First-principles data

In the lab, Ta (Im-3m) shows a volume of 18.06 Å³/atom (diffraction). Within PBEsol, Ta (Im-3m, no. 229) is found to have a volume per atom of 17.7 Å^3/atom.